First-principles data

With GGA-PBEsol, we obtain for full-Heusler TiCo₂Sn ((110)-plane biaxial strain: +3%) a volume of 14.0 Å³ per atom. In the lab, unstrained TiCo2Sn (Fm-3m) shows a volume of 13.96 Å³/atom (diffraction).
With PET-OMAD-S (machine-learned potential), we obtain for Ti3NbC2N2 in R-3m a volume of 9.9 Å³ per atom.
Calculations on AuInGeSe₄ in I4̄ with PET-OMat-S (machine-learned potential) (remark: without LO-TO splitting) yield a highest zone-center phonon frequency of 255 cm⁻¹.
Calculations on SnPt₄S₃Se₇ in P3m1 with M06-SX yield a theoretical band gap of 0.73 eV.
Calculations on calcium thallium oxide (Ca₆Tl₂O) in Fm3̄m with GGA-PBEsol yield a density of states within about 0.2 eV of the Fermi level of 1.065 states/eV per atom, an elastic constant C11 of 30.67 GPa, an elastic constant C12 of 39.57 GPa and an elastic constant C44 of 33.12 GPa.
Calculations on PtMoSe3Te in Pm with SOGGA11 (remark: doubtful: it includes the strain energy of another functional's geometry) yield a formation energy of -0.05 eV per atom.
Calculations on BaScP2O8 in P-3m1 with HSE (remark: doubtful: it includes the strain energy of another functional's geometry) yield a formation energy of -2.72 eV per atom.
Calculations on Au₃Sc₃S₃Te₂Se in Cm with r²SCAN yield a mean electron effective mass of 0.51 electron masses.
Calculations on lanthanum manganese germanide (LaMnGe) in P4/nmm with LDA yield a density of states within about 0.2 eV of the Fermi level of 1.086 states/eV per atom, a spin polarisation near the Fermi level of -51.81 %, a largest spin moment on one atom of 1.514 μB, a magnetocrystalline anisotropy (positive for an easy axis) of 0.197 meV/atom, a magnetocrystalline anisotropy per volume (positive for an easy axis) of 1.601 MJ/m³ and an orbital moment of the most magnetic element of 0.021 μB. Measurements on LaMnGe (P4/nmm) find an ordered moment of 2.41 μB (for Mn, 280 K, neutron powder diffraction).
Calculations on Ca₃GeO₅ in P4̄3m with rigid-ion Morse (force field) yield a longitudinal speed of sound in a polycrystal of 5.990 km/s, a transverse speed of sound in a polycrystal of 2.521 km/s and an elastic Debye temperature of 345.4 K.
With GGA-PBEsol, we obtain for silver germanide (Ag₃Ge) in Pmmn a volume of 16.8 Å³ per atom.
With WC, we obtain for UCoGa₅ intermetallic in P4/mmm ((001)-plane biaxial strain: +0.5%) a theoretical band gap of 0.00 eV. In experiments on unstrained UCoGa5 (P4/mmm), the band gap is 0 eV (a metal, no gap).
Calculations on SnS₂ (tin disulfide) in P4₂/nmc with LDA yield a volume of 23.8 Å³ per atom.
With HSE, we obtain for Mn2FeCoC4 in I-4 (-3.6% uniaxial strain along [001]) a net magnetic moment of 0.67 μB per atom.
Calculations on chromium platinum fluoride (CrPtF₆) in P1̄ (at the lattice parameters of CuPtF₆) with r²SCAN yield a hole mass (harmonic mean over directions) of 2.091 m_e, a shear modulus (Hill average) of 29.09 GPa, a Young's modulus (Hill average) of 73.54 GPa, a largest spin moment on one atom of 2.442 μB, a Poisson's ratio (Hill average) of 0.264 and a longitudinal speed of sound in a polycrystal of 3.829 km/s.
Calculations on CH4N2Se in P4/nmm with rev-vdW-DF2 yield a hole mass (harmonic mean over directions) of 1.600 m_e.
Calculations on TiTe (titanium monotelluride) in P6̄m2 (at the lattice parameters of ZrTe) with r2SCAN+D3(BJ)-ATM yield a theoretical band gap of 0.00 eV.
With GGA-PBEsol, we obtain for Zr₃Nb₃Ge₂Si in P6̄2m a theoretical band gap of 0.00 eV.
Calculations on HfCdGa₂ intermetallic in P4/mmm with MACE-MPA-0 (machine-learned potential) yield an elastic constant C44 of 51.82 GPa, a Poisson's ratio (Hill average) of 0.297, a longitudinal speed of sound in a polycrystal of 3.987 km/s, a transverse speed of sound in a polycrystal of 2.143 km/s and an elastic Debye temperature of 270.4 K.
With GGA-PBEsol, we obtain for Sr₂Ag₂PSb in P6̄m2 (remark: without LO-TO splitting) a highest zone-center phonon frequency of 199 cm⁻¹.
Calculations on Sr2Fe3O5 in Immm with GGA-PBEsol yield a net magnetic moment of 1.06 μB per atom.
With GGA-PBEsol, we obtain for LaFeSe3 in Pnma (spins ferromagnetic) a density of states within about 0.4 eV of the Fermi level of 0.823 states/eV per atom, a spin polarisation near the Fermi level of -43.55 % and a largest spin moment on one atom of 2.385 μB.
With vdW-DF2, we obtain for HgPb3Se2Te2 in Cmmm (+2.4% biaxial strain in the (010) plane, other dimensions held) (remark: doubtful) an energy relative to the unstrained cell of 11.03 meV/atom.
With HSE, we obtain for NbIr₂ intermetallic in Fd3̄m a volume of 15.7 Å³ per atom.